compound & space group & case & method & remark & result & experiment \\
\hline
Ag$_3$Cu$_2$NiSn$_2$ & R3m & - & DFT-LDA & - & density of states within about 0.2 eV of the Fermi energy 0.358 states/eV per atom & - \\
Ti$_2$V$_2$Si$_3$Pd & Pmmm & using the Ti$_2$V$_2$Si$_3$Ge cell parameters & r2SCAN+rVV10 & - & density of states within about 0.2 eV of the Fermi energy 0.630 states/eV per atom & - \\
TaSi2C3 & P3m1 & - & GGA-PBE & - & volumetric mass density 6.416 g cm⁻³; average distance from each atom to its closest neighbor 1.947 Å; a-axis lattice constant 3.184 Å; c-axis lattice parameter 16.10 Å; average of the 4 shortest interatomic distances from the Ta site 2.072 Å & - \\
ZrMoP2 & Imm2 & +0.5% uniaxial strain along [001] & GGA-PBE & - & density of states within about 0.2 eV of the Fermi energy 0.288 states/eV per atom & - \\
Mo$_7$CrN$_8$ & Pmm2 & - & MACE-MPA-0 (machine-learned potential) & - & lowest ω$_{opt}$(Γ) (< 0 if imaginary) 103.4 cm^-1 & - \\
Ru$_3$Sb$_4$ & C2/m & - & GGA-PBEsol & - & ΔH$_f$ -0.12 eV/atom & - \\
LaGaSc$_2$O$_6$ & R3 & - & vdW-DF-cx & - & directionally averaged hole effective mass (harmonic mean) 1.808 mₑ & - \\
MoO3 & - & sheet & GGA-PBEsol & - & electron affinity χ 6.85 eV & - \\
SnSeTe & P3m1 & pressurized to 2 GPa & PBE+rVV10L & - & atomic volume 26.9 Å^3/atom & - \\
MoNbS4 & P-6m2 & - & DFT-LDA & - & density of states within about 0.2 eV of the Fermi energy 0.434 states/eV per atom & - \\
antifluorite Li$_2$Te & Fm-3m & [001] axis strained uniaxially by -1.5% & GW (G₀W₀@PBE) & - & theoretical band gap 3.68 eV & - \\
MgZnO$_2$ & R3m & biaxially strained by +0.8% in the (0001) plane & GGA-PBEsol & - & lowest ω$_{opt}$(Γ) (< 0 if imaginary) 118.8 cm^-1; average ε$_∞$ 3.894 & - \\
Si$_8$C$_7$Ge & Pm & biaxially strained by +1% in the (100) plane & PBE+D3 & - & density of states within about 0.4 eV of the Fermi energy 0.077 states/eV per atom & - \\
GaAlN$_2$ & R3m & +3% (11-20) biaxial strain, out-of-plane dimension fixed & GGA-PBEsol & - & E$_{strained}$ − E$_{unstrained}$ 27.79 meV/atom; mean in-plane stress σ$_∥$ (positive = tensile) 12.77 GPa & - \\
CsLiTaNbO$_6$ & R3m & - & HSE06@PBE & - & theoretical minimum direct band gap 4.419 eV & - \\
MoSSe & P-3m1 & - & DFT-LDA & - & theoretical minimum direct band gap 1.635 eV & - \\
PbSnS$_2$ & P2$_1$/c & - & GGA-PBE & doubtful: it includes the strain energy of another functional's geometry & ΔH$_f$ -0.43 eV/atom & - \\
TiNi$_2$In & Fm-3m & biaxially strained by -0.75% in the (001) plane & DFT-LDA & - & density of states within about 0.2 eV of the Fermi energy 0.836 states/eV per atom; average Fermi velocity 2.797 10⁵ m/s; E$_{strained}$ − E$_{unstrained}$ 0.478 meV/atom; mean in-plane stress σ$_∥$ (positive = tensile) -0.974 GPa & - \\
CdZnSSe & P3m1 & on the lattice of HgZnSSe & DFT-LDA & - & electron band mass 0.08 mₑ & - \\
SnMoS4 & - & sheet & GGA-PBE & - & density of states within about 0.2 eV of the Fermi energy 0.402 states/eV per atom & - \\
h-ScN & P6$_3$/mmc & - & PET-OMAD-S+D3(BJ) (machine-learned potential) & - & lowest ω$_{opt}$(Γ) (< 0 if imaginary) 279.9 cm^-1 & - \\
Zn3Al2Ge3N8 & Cmm2 & - & PET-OMAD-S (machine-learned potential) & - & Hill shear modulus 82.30 GPa; aggregate Young's modulus Y (VRH) 212.5 GPa & - \\
ZnCd2S2Se & P3m1 & - & GGA-PBE & - & ΔH$_f$ -0.66 eV/atom & - \\
HfTiTe$_4$ & P-3m1 & - & optB88-vdW & - & density of states within about 0.2 eV of the Fermi energy 0.390 states/eV per atom & - \\
half-Heusler TiCoSb & - & pressurized to 6 GPa & LDA+U+SOC & - & directionally averaged hole effective mass (harmonic mean) 0.816 mₑ & TiCoSb (half-Heusler C1b, F-43m) at ambient pressure: hole mass = 1.9 m_e (single crystal, heavy holes, ARPES) \\
Cu2CoSiTe4 & I-42m & - & GGA-PBE & not the ground state & magnetic moment 0.32 μB per atom & - \\
Sn$_3$Ge$_2$C$_9$ & R3m & pressurized to 1 GPa & vdW-DF2 & - & density of states within about 0.4 eV of the Fermi energy 0.122 states/eV per atom & - \\
karrooite (MgTi2O5) & Cmcm & +1% biaxial strain in the (001) plane & GGA-PBE & - & E$_{strained}$ − E$_{unstrained}$ 2.444 meV/atom; mean in-plane stress σ$_∥$ (positive = tensile) 3.399 GPa & - \\
Pt$_2$Rh & P-3m1 & - & GGA-PBE & - & volumetric mass density 18.06 g cm⁻³; average distance from each atom to its closest neighbor 2.743 Å; a-axis lattice constant 2.778 Å; c-axis lattice parameter 6.785 Å; average of the 12 shortest interatomic distances from the Rh site 2.760 Å & - \\
ZrNBr & - & 2D sheet, in-plane ε$_{xx}$ = ε$_{yy}$ = +1% & DFT-LDA & - & electron affinity χ 5.06 eV & - \\
HfW$_3$Mo$_2$N$_6$ & P-3m1 & - & MACE-MPA-0 (machine-learned potential) & - & atomic volume 10.3 Å^3/atom & - \\
Y$_6$CoBr$_{10}$ & P-1 & uniaxial [100] strain of -3%, laterally clamped & PET-OMat-S (machine-learned potential) & - & E$_{strained}$ − E$_{unstrained}$ 3.915 meV/atom; uniaxial stress (tension positive) -1.256 GPa & - \\